{"compound": "Ge3SSe2", "space_group": "P-3m1", "method": "GGA-PBE", "cell volume per atom [Å^3/atom]": 21.7}
{"compound": "BaCl2", "space_group": "P-3m1", "observed": "BaCl2 (Fm-3m): volume = 32.95 Å³/atom (diffraction)", "method": "PBE+D3(BJ)", "cell volume per atom [Å^3/atom]": 35.0}